HgCd2SeTe2 (space group Imm2)
functional: Stillinger-Weber (force field)
shear modulus (VRH average): 19.95 GPa
Hill-averaged Young's modulus: 52.22 GPa
VRH Poisson's ratio: 0.309
polycrystalline longitudinal sound velocity: 3.305 km/s
transverse acoustic velocity vT in polycrystalline form: 1.738 km/s
θD from elastic constants: 182.6 K

C1 Ge1 Si2 (space group P3m1), (10-10) biaxial strain, ε = +1%
functional: DFT (PBE)
N(E) within ~0.2 eV of EF: 0.243 states/eV per atom
strain energy Es: 1.718 meV/atom
mean in-plane stress (negative in compression): 1.964 GPa

C1 O4 Sn1 (space group C2), under 7.5 GPa
functional: DFT (PBEsol)
cell volume per atom: 9.9 Å^3/atom

Cd3 Se2 Te1 (space group Imm2)
functional: DFT (LDA)
calculated minimum direct energy gap: 0.319 eV

ordered Ga0.875Al0.125Sb (space group Pmm2)
functional: DFT (PBEsol)
remark: doubtful: the gap is so narrow that the bands may be crossed or inverted
calculated bandgap energy: 0.10 eV

tantalum carbide TaC2 (space group P6/mmm), in the TaB2 lattice
functional: DFT (PBE)
mean nearest-neighbour (NN) spacing: 2.008 Å
mean C-site bond distance (CN = 3): 1.791 Å

ordered Ga0.5Al0.5N (space group P3m1), ε_[0001] = -0.75%, uniaxial
functional: DFT (PBE)
hole eff. mass (directional harmonic avg.): 0.742 m_0
strain energy Es: 0.678 meV/atom
applied uniaxial stress (σ > 0 for tension): -2.479 GPa

Ag-Au-Sn compound Ag2AuSn (space group P3m1), (0001) plane strained biaxially by +1.5%, remaining dimensions unchanged
functional: DFT (LDA)
remark: doubtful
N(E) within ~0.2 eV of EF: 0.314 states/eV per atom

cesium vanadium molybdenum oxide CsVMo2O8 (space group P-3m1), under 8 GPa
functional: DFT (r2SCAN)
calculated bandgap energy: 0.00 eV

ReSSe (space group R3m)
functional: rev-vdW-DF2
formation enthalpy: -0.26 eV atom⁻¹

lead ruthenium oxide PbRuO3 (space group Pm-3m)
functional: DFT (LDA)
remark: doubtful: it includes the strain energy of another functional's geometry
formation enthalpy: -1.40 eV atom⁻¹

Al4 N3 P1 (space group P-43m)
functional: PBE0
remark: doubtful: the step to a band edge, which was taken from another method's bands, may not hold here
calculated minimum direct energy gap: 1.324 eV

ordered SnS0.25Se0.75 (space group Pm), ε_[001] = +2%, uniaxial
functional: HSEsol
calculated bandgap energy: 1.06 eV
expt.: unstrained SnS0.25Se0.75 (alloy, Pnma): band gap 0.94 eV (300 K)

palladium tantalum silicide Pd8Ta3Si (space group P-6m2)
functional: DFT (r2SCAN)
formation enthalpy: -0.28 eV atom⁻¹

Pb3 S1 Te2 (space group Cmmm)
functional: DFT (PBEsol)
cell volume per atom: 31.1 Å^3/atom

lutetium tantalum niobium oxide Lu2TaNbO8 (space group P2)
functional: DFT (r2SCAN)
a-axis length: 5.065 Å
lattice parameter b: 5.384 Å
lattice constant c: 5.254 Å
crystal density: 8.758 g/cm3
mean nearest-neighbour (NN) spacing: 1.967 Å
conventional unit-cell parameter β: 95.88 °